Calculated properties

Formula  Symmetry  System  Method  Remark  Result  measured
cubic AuCsFr2F6  Fm-3m  -  r2SCAN  -  volume 23.3 Å^3/atom  -
triclinic SnCdCuAgSeS3  P1  under biaxial strain of +1.5% in the (010) plane  HISS  -  volume 23.9 Å^3/atom  -
tetragonal AgPd5S  P4/mmm  using the Pd5AgSe cell parameters  HISS  -  calculated band-gap energy 0.00 eV  -
orthorhombic VLiMgO4  Cmcm  P = 5 GPa  PET-OMAD-S+D3(BJ) (machine-learned potential)  -  volume 10.0 Å^3/atom  VLiMgO4 (Cmcm) at ambient pressure: volume 10.80 Å³/atom (293 K, diffraction)
AgCuSb  F-43m  -4.5% biaxial strain in the (001) plane, other dimensions held  PBEsol  without LO-TO splitting  ω_max(Γ) 228 1/cm  -
tetragonal CuAg3Cl4  I-42m  +3.6% (100) biaxial strain, out-of-plane dimension fixed  DD-r2SCANH  -  calculated band-gap energy 3.16 eV  -
orthorhombic YCaC4  Cmmm  [001] axis strained uniaxially by +1%  PBEsol  -  electronic DOS in a window of about ±0.2 eV centered on the Fermi energy 0.151 states/eV per atom; strain energy 0.743 meV atom⁻¹; longitudinal stress in uniaxial tension (+) or compression (−) 1.629 GPa  -
Mg5Zn2O7  I4/mmm  at 2.5 GPa  PBEsol  -  minimum optical phonon frequency ω_min at the Γ point (imaginary modes negative) 95.61 1/cm; orientation-averaged phonon thermal conductivity at room temperature 19.19 W/(m·K); in-plane (⊥ c) lattice thermal conductivity at room temperature 21.72 W/(m·K); directionally averaged lattice thermal conductivity at room temperature without isotope scattering 19.84 W/(m·K)  -
tetragonal InScY2N4  P4/mmm  under biaxial strain of -0.5% in the (001) plane  PET-MAD-S 1.6 (machine-learned potential)  without LO-TO splitting  ω_max(Γ) 486 1/cm  -
orthorhombic Mo5Ti  Cmmm  -  PET-OMat-S (machine-learned potential)  -  volume 15.7 Å^3/atom  -
monoclinic CdZn2Pt6Rh3  C2/m  -  PBEsol  -  calculated band-gap energy 0.00 eV  -
tetragonal Nb2YLaO8  I-4  -  PBEsol  -  static k value 19.8  -
Pb3Sn2S4Se  R3m  -  HLE17  -  calculated band-gap energy 0.87 eV  -
wurtzite GaN  -  applied [1-100]–[11-20] shear of +2.25%  HSE06  without LO-TO splitting  ω_max(Γ) 708 1/cm  unstrained GaN (P63mc): highest zone-centre phonon 692 cm⁻¹ (300 K, inelastic x-ray scattering)
monoclinic SnIn2I4  C2/m  P = 1.5 GPa  r2SCANh+SOC  -  volume 37.1 Å^3/atom  -
monoclinic AgNCO  P2_1/m  [100] axis strained uniaxially by -3%  r2SCAN+D3(BJ)  -  maximum first-shell Ag–neighbour separation r_max 2.115 Å; ⟨ε⊥⟩ 0.769 %  -
orthorhombic ordered GaAs0.8P0.2  Imm2  -  LDA  -  calculated band-gap energy 0.53 eV  GaAs0.8P0.2 (alloy, F-43m): band gap 1.67 eV (polycrystal, 1e+17 carriers per cm³, 300 K, direct, electroreflectance)
rhombohedral B2Al3P2As3  R3m  -  PET-MAD-S 1.6 (machine-learned potential)  -  bulk modulus K 91 GPa  -
tetragonal SrCsH2F  P4/mmm  -  PBEsol  -  bulk modulus K 27 GPa  -
1T-PtSe2  P-3m1  -  LDA (VWN)  -  electronic DOS in a window of about ±0.4 eV centered on the Fermi energy 0.254 states/eV per atom  -
tetragonal ZnLiCsSe2  I-4m2  -  PBEsol  -  minimum optical phonon frequency ω_min at the Γ point (imaginary modes negative) 58.39 1/cm; average electronic part of the relative permittivity 5.401; orientation-averaged phonon thermal conductivity at room temperature 1.921 W/(m·K); in-plane (⊥ c) lattice thermal conductivity at room temperature 2.279 W/(m·K); directionally averaged lattice thermal conductivity at room temperature without isotope scattering 1.963 W/(m·K); static refractive index n(0) averaged over directions 2.324  -
Ca2Rh2Mg  Immm  -  r2SCAN  -  volumetric mass density 4.841 g/cc; average nearest-neighbor distance ⟨dNN⟩ 2.796 Å; lattice parameter a 4.193 Å; length of lattice vector b 5.833 Å; lattice parameter c 8.704 Å; average Mg-site bond length (4 nearest neighbors) 2.635 Å  -
hexagonal RuYSi  P-6m2  -  HSE06  -  electronic DOS in a window of about ±0.2 eV centered on the Fermi energy 0.598 states/eV per atom; mean Fermi speed 4.747 10⁵ m/s  -
cubic ordered Ge0.625Si0.375  P-43m  -  GW (G₀W₀@HSE06)  -  calculated minimum vertical band gap 1.146 eV  -
tetragonal Au3Zr2Al  P4/mmm  -  r2SCAN-L  doubtful  electronic DOS in a window of about ±0.2 eV centered on the Fermi energy 0.771 states/eV per atom  -
trigonal Cu2SrBaAs2  P-3m1  -  r2SCAN+SOC  -  formation enthalpy -0.93 eV/atom  -
tetragonal Co3WTi4  P4/mmm  -  r2SCAN  -  volume 13.7 Å^3/atom  -
Ni6SnSb  P-6m2  -  HSE12  -  electronic DOS in a window of about ±0.4 eV centered on the Fermi energy 0.342 states/eV per atom; Voigt–Reuss–Hill shear modulus 73.40 GPa; Young's modulus (Voigt–Reuss–Hill average) 195.1 GPa; max. Γ phonon freq. (computed cell) 261.9 1/cm; ΔE_mix vs. P63/mmc Ni3Sn and P63/mmc Ni3Sb -3.143 meV atom⁻¹; isotropic Poisson ratio (VRH) 0.329  -
Zr2N  I41/amd  +4.5% biaxial strain in the (001) plane  HSE06  without LO-TO splitting  ω_max(Γ) 561 1/cm  -
triclinic SnAg2  P-1  -  HSE06  -  volume 20.1 Å^3/atom  -
rhombohedral ordered HgSe0.4Te0.6  R3m  -  PET-OMAD-S+D3(BJ) (machine-learned potential)  -  formation enthalpy -0.07 eV/atom  -
orthorhombic ordered Ba0.5Sr0.25Ca0.25  Cmm2  -  rev-vdW-DF2  -  electronic DOS in a window of about ±0.2 eV centered on the Fermi energy 1.227 states/eV per atom  -